Simulation summary

r2SCAN run on AuCd4 (space group P-3m1) finished: incompressibility = 49 GPa
r2SCAN run on NaVN2 (sodium vanadium nitride) (space group I-42d, no. 122) finished: decomposition energy (negative if stable) = -51 meV/atom
r2SCAN run on InHf3N4 (indium hafnium nitride) (space group Pm-3m, no. 221) finished: magnetic moment = 0.00 μ_B/atom
r2SCAN run on Cs3NaAu4 intermetallic (space group I-43m, no. 217) finished: crystallographic density D_x = 6.81 g/cm^3, decomposition energy (negative if stable) = 114 meV/atom, cohesive energy per atom = 2.35 eV per atom
HSE06 run on Lu2TaO5(OH) (space group Pc, no. 7) finished: theoretical direct gap E_g^dir = 5.99 eV, crystallographic density D_x = 9.03 g/cm^3
r2SCAN+rVV10 run on KCuAlF6 (potassium copper aluminum fluoride) (space group P-42_1m, no. 113) finished: site magnetic moment (max.) = 0.71 Bohr magnetons, μ_0M = 0.00 T, min(E_non-FM) − E_FM = -110 meV per magnetic atom
r2SCAN run on ScNi2Al3 intermetallic (space group P6/mmm, no. 191) finished: incompressibility = 130 GPa
PBE run on MnRu4Si3 (manganese ruthenium silicide) (space group P4/mmm, no. 123) finished: crystallographic density D_x = 8.84 g/cm^3, cohesive energy per atom = 6.11 eV per atom, electronic DOS g(E_F) = 0.43 per eV per atom
r2SCAN run on Mg2ScRuO6 (magnesium scandium ruthenium oxide) (space group C2, no. 5) finished: crystallographic density D_x = 4.49 g/cm^3, decomposition energy (negative if stable) = 33 meV/atom, cohesive energy per atom = 5.59 eV per atom
r2SCAN+rVV10 run on Li2PdO2 (lithium palladium oxide) (space group Immm, no. 71) finished: incompressibility = 105 GPa
HSE06 run on Ba5Nb4O15 (space group P-3m1) finished: theoretical direct gap E_g^dir = 4.27 eV, crystallographic density D_x = 6.28 g/cm^3, decomposition energy (negative if stable) = -21 meV/atom [expt.: smallest direct gap 3.9 eV (powder, diffuse reflectance)]
HSE06 run on Ba2(CN2)Cl2 (space group C2/m, no. 12) finished: theoretical bandgap = 5.20 eV
PBE run on KFe2P2 (potassium iron phosphide) (space group I4/mmm, no. 139) finished: volume per atom = 18.3 Å3/atom
r2SCAN run on TiMo2C3 (titanium molybdenum carbide) (space group P6_3/mmc, no. 194) finished: enthalpy of formation = -0.49 eV per atom
HSEsol run on CdGaSiN3 (space group Cc, no. 9) finished: theoretical direct gap E_g^dir = 3.71 eV, crystallographic density D_x = 6.11 g/cm^3, decomposition energy (negative if stable) = 45 meV/atom
r2SCAN run on Ca2Pd3Be (space group R-3m) finished: crystallographic density D_x = 6.46 g/cm^3, decomposition energy (negative if stable) = 25 meV/atom, cohesive energy per atom = 4.01 eV per atom, electronic DOS g(E_F) = 0.30 per eV per atom
r2SCAN+rVV10 run on BaSnS2 (barium tin sulfide) (space group P2_1/c, no. 14) finished: enthalpy of formation = -1.49 eV per atom
PBE run on cubic perovskite barium zirconate finished: volume per atom = 15.1 Å3/atom [expt.: volume 14.73 Å³/atom (diffraction)]
the learned potential PET-MAD, at its own relaxed structure and not DFT's run on CaY2P2 (calcium yttrium phosphide) (space group Immm, no. 71) finished: volume from machine-learning force field relaxation without DFT refinement = 28.25 Å3/atom, formation energy E_f from a purely MLIP-based relaxation = -1.375 eV per atom, E_hull (ML potential only, no DFT relaxation) = 137 meV/atom
r2SCAN run on LuTiSn (space group I4/mmm) finished: incompressibility = 83 GPa
r2SCAN run on KPt2Be2 intermetallic (space group I4/mmm, no. 139) finished: enthalpy of formation = -0.43 eV per atom
PBE run on sodium cyanate (NaOCN) (space group Pnma, no. 62) finished: volume per atom = 20.3 Å3/atom
r2SCAN+rVV10 run on FeSc4I4 (iron scandium iodide) (space group Ibam, no. 72) finished: enthalpy of formation = -0.96 eV per atom
r2SCAN+rVV10 run on calcium manganite (CaMnO3) (space group R-3, no. 148) finished: site magnetic moment (max.) = 2.50 Bohr magnetons, μ_0M = 0.00 T, min(E_non-FM) − E_FM = -40.3 meV per magnetic atom [expt.: CaMnO3 (Pnma): ordered moment 2.6 μB (for Mn)]